Simulation summary

## LaP3O9 (P2_1/c)
r²SCAN results
optical dielectric constant: 2.66
frequency of the lowest Γ-point optical mode: 27 cm-1
maximum zone-center phonon frequency with LO-TO splitting: 1348 cm-1

## cobalt zinc silicide (Co2ZnSi) (Fm-3m)
r²SCAN results
heat of formation: -0.2 eV atom⁻¹

## ytterbium palladium sulfide (YbPd3S4) (Pm-3n)
r²SCAN results
heat of formation: -1.0 eV atom⁻¹

## Zr2BCl2 (P-3m1)
r2SCAN+D4 results
heat of formation: -1.7 eV atom⁻¹

## protactinium telluride (PaTe) (Pm-3m)
r2SCAN+rVV10 results
site magnetic moment (max.): 1.14 μB
saturation magnetic polarisation J_s: 0.00 T
abs((N_↑ − N_↓)/(N_↑ + N_↓)) at E_F: 0.0 %
FM stabilisation energy against the most favourable competing order: -33 meV per magnetic atom

## actinium gallium oxide (AcGaO) (P2_1/m)
r²SCAN results
calculated band gap: 0.0 eV

## intermetallic Ir2BeAl (Fm-3m)
phonons alone in r2SCAN, at 300 K results
electron mean free path λ at 300 K (r2SCAN): 42.9 nm

## samarium magnesium copper arsenide (SmMgCuAs2) (P6_3mc)
r²SCAN results
remark: 4f moments left out
net spin moment: 0.0 Bohr magnetons per atom

## NaBiF4 (P3)
at 0 K, r2SCAN results
max. clamped EO coefficient r_ij: 2.80 pm/V
n³r^S in the optimum orientation: 14.2 pm/V
maximum clamped n³r/ε (ε along the applied field): 0.54 pm/V

## ZnIn2Se2S2 (C2)
vdW-DF-cx results
average volume per atom: 25 Å³ per atom

## cesium magnesium indium fluoride (CsMg2InF6) (Fm-3m)
r2SCAN+rVV10 results
net spin moment: 0.0 Bohr magnetons per atom

## intermetallic La2Sn (I4/mcm)
r2SCAN+rVV10 results
net spin moment: 0.0 Bohr magnetons per atom

## Cs2GeO2Te (Cmc2_1), temperature: 300
Boltzmann equation in PET-MAD, on a structure that the potential relaxed and DFT didn't results
MLIP-BTE ⟨κ_lat⟩ at 300 K: 0.52 W/(m K)
phonon thermal conductivity in the direction of highest conductivity at 300 K from Boltzmann transport calculations with an ML potential: 0.65 W/(m K)
smallest eigenvalue of κ_lat (ML potential, phonon BTE, T = 300 K): 0.44 W/(m K)
κ_ph anisotropy ratio (max/min, 300 K, MLFF + BTE): 1.49
mean lattice contribution to the thermal conductivity at 300 K with all elements monoisotopic (Boltzmann equation, machine-learnt potential): 0.53 W/(m K)
avg. phonon linewidth/frequency (300 K, BTE, ML potential): 5.6 %

## SbTeI (F-43m)
r2SCAN+rVV10 results
average volume per atom: 38 Å³ per atom
observed: SbTeI (C2/m): volume = 34.63 Å³/atom (diffraction)

## BiThO3(IO3) (Pc)
r²SCAN results
optical dielectric constant: 4.87

## intermetallic LiYSn (P6_3mc)
HSE06 results
average volume per atom: 23 Å³ per atom